* LiCu4Mg27O32 [Pm-3m]: r²SCAN+U+rVV10 computed VBM–CBM gap 0.9 eV
* MgGeO3 [Cc]: r²SCAN cell volume per atom 14 Å^3/atom; vs expt.: MgGeO3 (C2/c): volume 10.88 Å³/atom (293 K, diffraction)